First-principles data

- zinc bismuth oxide (ZnBi2O4) (C2/m): GGA-PBEsol (remark: without LO-TO splitting) highest optical phonon frequency at Γ 603 cm^-1
- Hf-Os-In compound Hf2OsIn (P4/mmm): HSE12 (remark: without LO-TO splitting) highest optical phonon frequency at Γ 166 cm^-1
- lithium bismuth niobium oxide (LiBi2NbO6) (R3): MACE-MPA-0 (machine-learned potential) (remark: without LO-TO splitting) highest optical phonon frequency at Γ 677 cm^-1
- V6Zn2N (P4/mmm): SevenNet-0 (machine-learned potential) (remark: without LO-TO splitting) highest optical phonon frequency at Γ 591 cm^-1
- tantalum cobalt nickel silicide (Ta3CoNi2Si3) (P3m1): MACE-MPA-0 (machine-learned potential) (remark: without LO-TO splitting) highest optical phonon frequency at Γ 314 cm^-1
- Co-Pt-Ni compound CoPtNi4 (C2/m): EAM (force field) (remark: without LO-TO splitting) highest optical phonon frequency at Γ 301 cm^-1
- Rh-Co-Ni compound RhCo2Ni9 (P4/mmm): MACE-MPA-0 (machine-learned potential) (remark: without LO-TO splitting) highest optical phonon frequency at Γ 255 cm^-1
- thallium tin iodide (Tl2SnI6) (Fm-3m): GGA-PBEsol (remark: without LO-TO splitting) highest optical phonon frequency at Γ 167 cm^-1
- Ir-Rh-In compound IrRh6In (P4/mmm): HSE06 hybrid DFT (remark: without LO-TO splitting) highest optical phonon frequency at Γ 242 cm^-1
- SrPdSn2 (Pnma): PET-OMAD-S (machine-learned potential) (remark: without LO-TO splitting) highest optical phonon frequency at Γ 175 cm^-1
- Ti15Cd6Bi2As (Fmmm): PET-MAD-S 1.6 (machine-learned potential) (remark: without LO-TO splitting) highest optical phonon frequency at Γ 265 cm^-1
- Zn-Pr-Bi compound Zn3PrBi2 (P-3m1): MACE-MPA-0 (machine-learned potential) (remark: without LO-TO splitting) highest optical phonon frequency at Γ 121 cm^-1
- gold copper iron oxide (AuCuFe2O4) (P-6m2): SevenNet-l3i5 (machine-learned potential) (remark: without LO-TO splitting) highest optical phonon frequency at Γ 610 cm^-1
- sodium mercury phosphide (Na4HgP2) (R-3m), +1.5% uniaxial strain along [0001]: GGA-PBEsol (remark: without LO-TO splitting) highest optical phonon frequency at Γ 329 cm^-1; vs measured: unstrained Na4HgP2 (R-3m): highest zone-centre phonon 350 cm⁻¹ (powder, far-infrared absorption)
- uranium cadmium oxide (UCd2O5) (C2/c), +3% biaxial strain in the (001) plane: GGA-PBEsol (remark: without LO-TO splitting) highest optical phonon frequency at Γ 693 cm^-1
- lutetium aluminum gallium nitride (LuAl2GaN4) (Cmmm): GGA-PBEsol (remark: without LO-TO splitting) highest optical phonon frequency at Γ 729 cm^-1
- Lu4SbSe3 (I4/mmm): MACE-MPA-0 (machine-learned potential) (remark: without LO-TO splitting) highest optical phonon frequency at Γ 192 cm^-1
- Ca-Cd-Zn-Ga compound Ca2Cd4Zn3Ga (P-4m2): MACE-MPA-0 (machine-learned potential) (remark: without LO-TO splitting) highest optical phonon frequency at Γ 172 cm^-1
- Ca-La-Ga compound CaLaGa4 (F-43m): HSE06 hybrid DFT (remark: without LO-TO splitting) highest optical phonon frequency at Γ 209 cm^-1
- Fe-Pd-Ni compound Fe3Pd2Ni (Imma): GGA-PBEsol (remark: without LO-TO splitting) highest optical phonon frequency at Γ 270 cm^-1
- AgCuTeO4 (I-4): MACE-MPA-0 (machine-learned potential) (remark: doubtful: it relaxed to a cell whose proportions differ from the given one's by over 8%; without LO-TO splitting) highest optical phonon frequency at Γ 609 cm^-1
- magnesium palladium oxide (MgPdO3) (P63/mmc): MACE-MPA-0 (machine-learned potential) (remark: without LO-TO splitting) highest optical phonon frequency at Γ 675 cm^-1
- Rb2NaMnH6 (P-3m1): BEEF-vdW (remark: without LO-TO splitting) highest optical phonon frequency at Γ 1493 cm^-1
- Mn-Co-Ga compound MnCo3Ga4 (P4/mmm): GGA-PBEsol (remark: without LO-TO splitting) highest optical phonon frequency at Γ 264 cm^-1